Calculated properties

At the DFT-PBE level, Ga4AlP3As2 in Imm2 shows a lattice parameter along the a axis of 3.964 Å, a b-axis lattice constant of 19.81 Å and a unit-cell parameter c of 5.594 Å. At the PET-OMat-S (machine-learned potential) level, BaSr3Pb4 in Cm shows a VRH shear modulus G of 13.18 GPa, an aggregate Young's modulus Y (VRH) of 33.97 GPa, a frequency of the highest optical mode at Γ in the computed cell of 107.4 cm⁻¹, a ΔH_mix relative to BaPb (Cmcm) and SrPb (Cmcm) of 8.613 meV atom⁻¹, a polycrystalline Poisson's ratio ν (Hill average) of 0.289 and a longitudinal wave speed c_L in a polycrystal of 2.603 km/s. According to DFT-r2SCAN, a La_Ba center in BaH2 in Pnma (substituted fraction x = 1/8) has a substitution energy E_sub of 0.65 eV. According to DFT-PBE, Sb substituting for P (site 4 of 4) in Al3P2As in P3m1 (1 in 16) has a substitution energy E_sub of 1.37 eV. Experiment gives KCl (Fm-3m) a surface energy of 0.11 J/m² (298 K). At the PET-MAD-S 1.6+D3(BJ) (machine-learned potential) level, a (110)-oriented surface of sylvite (KCl) (11.3-Å-thick slab) shows an E_surf of 0.39 J m-2. According to DFT-PBE, a (110)-oriented surface of B2 VMn (4.1-Å-thick slab) (remark: doubtful) has an E_surf of 2.98 J m-2. At the DFT-PBEsol level, a neutral Ti_Ba center in Ba2TiMoO6 in P4/mmm (30-atom supercell, referenced to the pure elements) shows a formation energy of 3.42 eV. At the DFT-PBEsol level, In substituting for Ga (site 1 of 2) in GaAlN2 in P3m1 (1 in 8) shows a lattice parameter along the a axis of 3.169 Å, a unit-cell parameter c of 10.26 Å, a mean dopant-site bond length (CN = 4) of 2.087 Å and a volume change per atom of 2.149 %. According to DFT-PBE, a (11-20)-oriented surface of MgZnO2 in P3m1 (6.6-Å-thick slab) has an electron affinity (EA) of 3.62 eV. At the DFT-PBE level, a neutral V_Ti center in BaCaTi2O6 in Amm2 (30-atom supercell, referenced to the pure elements) shows a formation energy of 11.48 eV. According to PBEsol+D3(BJ), a Pb_Al center (next to 1 As and 3 Sb) in Al3BiAsSb in P3m1 (substituted fraction x = 1/12) (remark: doubtful) has a total spin magnetic moment of the cell of 0.214 μ_B and a maximum site-projected spin moment of 0.021 μ_B. At the DFT-r2SCAN level, B substituting for C (next to 2 Hf and 4 Zr) in HfZrC2 in P4/mmm (1 in 16) shows a lattice parameter along the a axis of 3.311 Å, a unit-cell parameter c of 4.685 Å, a mean dopant-site bond length (CN = 6) of 2.376 Å and a volume change per atom of 0.639 %. According to DFT-PBEsol, a Ni_Co center in Ir3Co3Al2 in P-6m2 (11.1% Ni doping) has a DOS near E_F (about ±0.4 eV) of 1.202 states/eV per atom, a spin polarisation in the vicinity of the Fermi level of -34.74 % and a maximum site-projected spin moment of 1.328 μ_B. At the PBEsol+D3 level, a neutral V_As center in Al4PAsSb2 in R3m (32-atom supercell) (remark: doubtful) shows a total spin magnetic moment of the cell of 0.000 μ_B and a maximum site-projected spin moment of 0.000 μ_B. In the lab, Mg (P63/mmc) shows a mean surface energy of 0.79 J/m². At the DFT-PBEsol level, a (001)-oriented surface of fcc Mg (20.3-Å-thick slab) (remark: doubtful: it includes the strain energy of another functional's geometry) shows an E_surf of 0.77 J m-2. According to HSE06@PBE, a neutral V_O center (site 2 of 8) in SnSi2GeO8 in P1 (24-atom supercell) has a theoretical largest E_g near the Fermi energy of 5.077 eV and a theoretical energy of the lowest unoccupied state relative to the highest occupied state of 5.077 eV. At the PBE+D3(BJ) level, a two-dimensional structure of W3S5Te in Cm (1L nanosheet) (remark: doubtful) shows an electron affinity (EA) of 3.38 eV. At the PET-OMAD-S (machine-learned potential) level, the (11-20) surface of VMoN2 in P-6m2 (5.7 Å film) shows an E_surf of 2.16 J m-2. According to WC, a (11-20)-oriented surface of Ti2AlC MAX phase (7.7-Å-thick slab) (remark: doubtful: it includes the strain energy of another functional's geometry) has an E_surf of 2.72 J m-2. Experiment gives GaN (wurtzite, P63mc) an electron affinity of 4.1 eV (298 K). At the DFT-PBE level, a (110)-oriented surface of zincblende GaN in F-43m (6.4-Å-thick slab) shows an electron affinity (EA) of 4.24 eV. At the PET-OMat-S (machine-learned potential) level, Ti2HfCN2 in Imm2 shows a bulk modulus K of 251 GPa. At the DFT (LDA) level, a two-dimensional structure of 1T-TaS2 in P-3m1 (2-layer-thick film) shows a theoretical band gap of 0.00 eV. At the MACE-MPA-0 (machine-learned potential) level, HfZr2NbN4 in P-6m2 shows a VRH shear modulus G of 160.4 GPa, an aggregate Young's modulus Y (VRH) of 405.6 GPa, a C11 of 514.9 GPa, a C12 of 162.0 GPa, a C13 of 173.6 GPa and a C33 of 534.7 GPa. Experimentally, GaSe (P63mc) has a band gap of 2.3 eV (film, 3 layers, 77 K, scanning tunnelling spectroscopy). According to GLLB-SC, delta-GaSe in P63mc has a theoretical E_g^dir of 1.505 eV. At the PET-OMat-S (machine-learned potential) level, a neutral V_C center in Ge7C in C2/m (C-rich environment, 32 atoms per supercell) shows a formation energy of -0.58 eV. According to DFT-PBEsol, a (110)-oriented surface of Fe5CoNi4 in P2/m (6.4-Å-thick slab) has a total magnetic moment per atom of 1.81 μ_B/atom. According to r²SCAN+rVV10, As substituting for Si in LaNi2SnSi in I4mm (1 in 5) has a substitution energy E_sub of -0.51 eV. At the DFT-r2SCAN level, the (010) surface of Pb4SnS5 in Immm (11.6 Å film) shows an E_surf of 0.13 J m-2. At the DFT-PBEsol level, a (11-20) film of BeZrB (about 8 Å thick (on the ordered crystal's own axes), with Mg for the outermost Be) shows a work function φ of 3.81 eV. At the DFT-PBE level, a neutral V_Mo center in a sheet of MoTe2 (36-atom supercell) shows a distance between the outermost atomic planes of 3.643 Å, an avg. 1NN radial relaxation around the defect (+ outward, − inward) of -0.106 Å and a maximum atomic displacement in the host lattice of 0.113 Å. According to DFT-PBEsol, a (10-10)-oriented surface of Rb2LiRhCl6 in P-3m1 (6.0-Å-thick slab) has an E_vac − E_VBM of 5.16 eV. According to DFT-PBE, a two-dimensional structure of ScFeCl6 (remark: doubtful: the cell and its end members may not have kept one structure) has a mixing enthalpy ΔH_mix with respect to ScCl3 and FeCl3 in the same 2D structure of 7.377 meV atom⁻¹.